TiTaSi (I4/mmm) was studied in r2SCAN+SOC, where its mean atomic volume equals 16.5 Å3/atom.
Pd2Si3 (#194) (uniaxial strain ε = -1.2% along [0001]) was studied in DFT-PBEsol, where its mean atomic volume equals 15.5 Å3/atom.
Within DFT-PBEsol, Ga2ScLa (#123) (uniaxial strain ε = -0.5% along [001]) is found to have a mean atomic volume of 21.6 Å3/atom.
Sr2PdGe (Amm2) was studied in PET-MAD-S 1.6 (machine-learned potential), where its mean atomic volume equals 28.8 Å3/atom.
Within hybrid DFT (HSE06), Mg3ZnCd (Cm) is found to have a mean atomic volume of 21.4 Å3/atom.
Within DFT (r2SCAN), MoNbW8 (#2) (ε_biax = -1.5% in the (001) plane) is found to have a mean atomic volume of 15.8 Å3/atom.
Within DFT (LDA), Na2YSbSe4 (P2/m) is found to have a mean atomic volume of 24.2 Å3/atom.
Within DFT (r2SCAN), D019 Ti3In (P63/mmc) is found to have a mean atomic volume of 18.0 Å3/atom.
GaPt2Ca2 (#12) was studied in BEEF-vdW, where its mean atomic volume equals 22.0 Å3/atom.
Within PET-MAD-S 1.6 (machine-learned potential), BiLaRa2O6 (#12) is found to have a mean atomic volume of 17.7 Å3/atom.
Within DFT-PBEsol, NiLaP (#109) is found to have a mean atomic volume of 18.4 Å3/atom.
MoPd4 (R-3m) (-1.5% biaxial strain in the (0001) plane) was studied in MEAM (force field), where its mean atomic volume equals 14.7 Å3/atom.
Within DFT-PBEsol, PbNaTeF (#129) (at 6 gigapascals) is found to have a mean atomic volume of 21.3 Å3/atom.
Within optB88-vdW, LiHg2BSe4 (I-4) (+3% biaxial strain in the (001) plane) is found to have a mean atomic volume of 24.4 Å3/atom.
In experiments on La2O2Te (I4/mmm), the volume is 22.13 Å³/atom (diffraction). La2O2Te (#139) was studied in DFT (r2SCAN), where its mean atomic volume equals 22.4 Å3/atom.
Within GFN1-xTB (tight binding), Si4CGe3 (#38) (at 6 gigapascals) is found to have a mean atomic volume of 19.0 Å3/atom.
Experiment gives unstrained ThO2 (Fm-3m) a volume of 14.57 Å³/atom (diffraction). ThO2 (#225) (uniaxial strain ε = -0.75% along [111]) was studied in DFT (r2SCAN), where its mean atomic volume equals 14.6 Å3/atom.
Within DFT-PBEsol, SrCaHf3O8 (Cm) is found to have a mean atomic volume of 14.4 Å3/atom.
Measurements on LaGaO3 (R-3c) find a volume of 11.91 Å³/atom (diffraction). Within DFT-PBEsol, rhombohedral LaGaO3 (R-3c) is found to have a mean atomic volume of 11.7 Å3/atom.
TiSn2S2Se4 (#164) was studied in r2SCAN+D3(BJ), where its mean atomic volume equals 23.9 Å3/atom.
Within PET-MAD-S 1.6 (machine-learned potential), InYKCsCl6 (#146) is found to have a mean atomic volume of 34.2 Å3/atom.
Within DFT-PBEsol, AgAuBaGe2 (#119) is found to have a mean atomic volume of 22.1 Å3/atom.
In experiments on SrGa4 (I4/mmm), the volume is 21.22 Å³/atom (120 K, diffraction). SrGa4 (Fmmm) was studied in HSE12s, where its mean atomic volume equals 21.4 Å3/atom.
InRhZrMg (#216) was studied in DFT (r2SCAN), where its mean atomic volume equals 18.6 Å3/atom.
InGa2BAs3P (Cm) was studied in HISS, where its mean atomic volume equals 20.6 Å3/atom.
In the lab, unstrained ZrN (Fm-3m) shows a volume of 11.99 Å³/atom (diffraction). rock-salt ZrN (#225) (ε_biax = -1.6% in the (110) plane) was studied in DFT (r2SCAN), where its mean atomic volume equals 11.8 Å3/atom.
Within DFT (r2SCAN), MoCs2OF5 (#107) (ε_biax = -3.6% in the (001) plane) is found to have a mean atomic volume of 20.5 Å3/atom.
ZnHg2CdTe4 (#38) was studied in DFT (LDA), where its mean atomic volume equals 32.1 Å3/atom.
W2VNb3 (#156) was studied in PET-MAD-S 1.6 (machine-learned potential), where its mean atomic volume equals 16.6 Å3/atom.
Within DFT-PBEsol, Ga2AlPSb2 (#119) is found to have a mean atomic volume of 25.7 Å3/atom.
Ba2SnF6 (Immm) was studied in DFT (r2SCAN), where its mean atomic volume equals 18.6 Å3/atom.
Within r2SCAN+rVV10+SOC, BaSrMg4In2Ga2 (Amm2) is found to have a mean atomic volume of 26.6 Å3/atom.